* In3Au2Co2Sb3 (P3m1): LDA D(E) averaged from about 0.2 eV below to about 0.2 eV above EF 0.591 states/eV per atom
* Ca2Fe2Ge2N (No. 12): PBEsol formation energy -0.7 eV atom⁻¹
* hexagonal tungsten disilicide, [0001] axis strained by +2%, remaining dimensions unchanged: M06-2X calculated minimum direct energy gap 3.271 eV, median photon energy hν for optical transitions 6.534 eV
* KTlO (C2/m), -0.8% uniaxial strain along [100]: PBEsol V/N 23 Å^3/atom [measured: unstrained KTlO (C2/m): volume 23.41 Å³/atom (diffraction)]
* GaAl4N5 (No. 44): LDA V/N 11 Å^3/atom
* C4H6 (No. 12), -1.5% (001) biaxial strain: HSE06+D3(BJ) calculated Eg 6.1 eV
* AgTe2O5 (No. 15): r²SCAN+D3(BJ) V/N 15 Å^3/atom
* CuInSi2O6 (No. 146): GW (G0W0 from PBEsol) calculated Eg 1.9 eV
* CoV3Ge2 (No. 156): PBEsol net magnetization 0.0 Bohr magnetons per atom
* silicon disulfide (No. 182): optB86b-vdW effective mass of electrons 0.41 m_0
* Co2NiAl (P4/mmm): HSE06 net magnetization 0.8 Bohr magnetons per atom
* Sr2PtAl (No. 160), +2.4% (0001) biaxial strain: HSE06 V/N 35 Å^3/atom
* Sr2ScO3F (No. 129): r2SCAN V/N 15 Å^3/atom
* GaAlPAs (No. 25), pressurized to 6 GPa: EV93 calculated Eg 1.6 eV
* FeGaO4 (No. 109): PBEsol+DMFT largest long-lived d-shell local moment in the paramagnetic state 2.848 μ_B, largest instantaneous d-shell moment m_inst 3.116 μ_B
* ZrNi2Si2 (No. 139), +2% biaxial strain in (100), no Poisson relaxation: r2SCAN average nearest-neighbor distance ⟨dNN⟩ 2.407 Å, shortest Si nearest-neighbour distance 2.277 Å, first-shell Si bond distance (max.) 2.374 Å
* ZrMoSi (P-62m): PBEsol formation energy -0.7 eV atom⁻¹
* In4NPAs2 (No. 156), pressurized to 2 GPa: r2SCAN V/N 24 Å^3/atom
* C6H10O3 (No. 145): r²SCAN+D3(BJ) lattice parameter c 5.897 Å, mass density 1.364 g/cm3, average nearest-neighbor distance ⟨dNN⟩ 1.128 Å, shortest O nearest-neighbour distance 0.979 Å, first-shell O bond distance (max.) 1.465 Å [measured: a = 9.834, c = 5.995 Å (180 K, diffraction)]
* perovskite potassium nickel trifluoride (No. 221), +1.5% biaxial strain in (001), no Poisson relaxation: TPSS net magnetization 0.0 Bohr magnetons per atom
* Au3NiSn3 (No. 148): PET-OMat-S (machine-learned potential) elastic stiffness coefficient c11 80.82 GPa, elastic stiffness coefficient c12 98.27 GPa, elastic stiffness coefficient c13 59.49 GPa, elastic stiffness coefficient c33 92.83 GPa, elastic stiffness coefficient c44 13.98 GPa
* L12 Pd3Sn (No. 221), -1% (001) biaxial strain: TM E_strained − E_unstrained 3.110 meV atom⁻¹, mean in-plane stress σ∥ (positive = tensile) -2.482 GPa
* Tl2PbBr4 (No. 12), -3.6% axial strain in the [100] direction: DD-r²SCANH (remark: doubtful: the cell may not be fully relaxed) calculated Eg 3.6 eV
* FeCoPtNi (No. 47), +0.5% (001) biaxial strain: PBEsol net magnetization 1.4 Bohr magnetons per atom [measured: unstrained Fe0.25Co0.25Ni0.25Pt0.25 (alloy, Fm-3m): saturation moment per atom 1.464 μB (magnetization isotherm at 50 K)]